Calculated properties

InAl4P2As3 (Imm2) was studied in r2SCAN, where its volume equals 22.9 A^3/atom.

Within r2SCAN, Pb substituting for In in Ag6InAl (R-3) (1 in 4) is found to have a density of electronic states g(E) within roughly 0.4 eV on either side of the Fermi level of 0.271 states/eV per atom.

Substitutional selenium on the nitrogen site (SeN) in ordered Sc₂In₀.₅Ga₀.₅N (P6̄m2) (1/8 substitution) was studied in r2SCAN, where its density of electronic states g(E) within roughly 0.4 eV on either side of the Fermi level equals 0.447 states/eV per atom.

Within r2SCAN, the (10-10) surface of ZrNiGe (P63mc) (7.1 Å film) is found to have a density of electronic states g(E) within roughly 0.2 eV on either side of the Fermi level of 0.708 states/eV per atom.

Within WC, AgInSn (F4̄3m) (remark: without LO-TO splitting) is found to have a top zone-centre optical mode of 133 cm-1.

Experimentally, CdSnO3 (Pnma) has a = 5.575, b = 7.871, c = 5.459 Å (powder, on the paper's own axes) and a density of 7.615 g/cm³ (perovskite type, X-ray cell volume). orthorhombic perovskite CdSnO₃ was studied in r2SCAN, where its unit cell dimension a equals 5.616 Å, its lattice constant b equals 7.921 Å, its lattice parameter c equals 5.491 Å, its ρ equals 7.591 g/cm³, its ⟨dNN⟩ equals 2.106 Å and its mean bond length at the Sn site for 6-fold coordination equals 2.073 Å.

Within HSE06, substitutional antimony on the bismuth site (SbBi) in Sr₄PBiO (I4mm) (1/5 substitution) (remark: doubtful: it includes the strain energy of another functional's geometry) is found to have an energy of substitution of -0.33 eV.

The (0001) surface of In2Au2Sn (P-3m1) (12.8 Å film) was studied in rev-vdW-DF2 (remark: doubtful), where its workfunction equals 4.18 eV.

MnFe3 (P63/mmc) was studied in SevenNet-0 (machine-learned potential), where its elastic constant C44 equals 72.95 GPa, its Poisson's ratio (Voigt–Reuss–Hill average) equals 0.253, its longitudinal acoustic velocity (polycrystalline average) equals 5.202 km/s, its vt (polycrystal) equals 2.991 km/s and its Debye temperature from elastic constants equals 448.2 K.

Within HISS, Mg₄Pd₃ (R3̄) (remark: doubtful) is found to have a density of electronic states g(E) within roughly 0.4 eV on either side of the Fermi level of 0.313 states/eV per atom.

Within PET-OMat-S (machine-learned potential), neutral interstitial arsenic (Asᵢ) in ordered Ga₀.₆Al₀.₄As₀.₆Sb₀.₄ (Imm2) (30-atom cell, μi = μi(pure element)) is found to have an E_f of 2.31 eV.

Sc₆Al₂O (Fm3̄m) was studied in PBEsol, where its minimum optical phonon frequency ω_min at the Γ point (imaginary modes negative) equals 106.0 cm-1.

Ni6In2C (Fm-3m) was studied in PBEsol, where its enthalpy of formation equals -0.16 eV/atom.

Within LDA, substitutional copper on the nickel site (CuNi) (16-fold site) in TaNi₅ (F4̄3m) (1/20 substitution) is found to have a density of electronic states g(E) within roughly 0.4 eV on either side of the Fermi level of 0.789 states/eV per atom.

Within r2SCAN+rVV10, a 2D slab of PbMn₂I₆ (C2/m) (1-layer-thick film) is found to have an ionisation energy of 6.11 eV.

CaMg₂CdTe₃Se (Immm) was studied in PBEsol, where its B0 equals 51 GPa.

IrB (Pnma) was studied in OFR2 (remark: doubtful), where its computed band gap equals 0.00 eV.

Within HSE06, SrHfPt (P4/nmm) is found to have a density of electronic states g(E) within roughly 0.2 eV on either side of the Fermi level of 0.667 states/eV per atom.

The (100) facet of Rb₄GaI₅ (I4) (16.9 Å slab) was studied in PET-OMat-S (machine-learned potential), where its surface energy per unit area equals 0.08 J m⁻².

Within MVS, the (100) surface of Cs2MgCl4 (I4/mmm) (7.6 Å film) is found to have an EA of 0.76 eV.

Within PBEsol, the (112̄0) facet of Mg₅Zn (P6̄m2) (6.3 Å slab) is found to have a workfunction of 3.36 eV.

Within PBEsol, La₂NiPdZn (Cm) is found to have a B0 of 83 GPa.

Within r2SCAN, a neutral Ga vacancy (4-fold site) in BaPtGa3 (I4mm) (25-atom cell) is found to have an average outward breathing displacement of the defect's nearest neighbours of 0.165 Å and a largest host-atom relaxation distance of 0.235 Å.

CoNiZnGe (F4̄3m) was studied in MACE-MPA-0 (machine-learned potential), where its enthalpy of formation equals -0.17 eV/atom.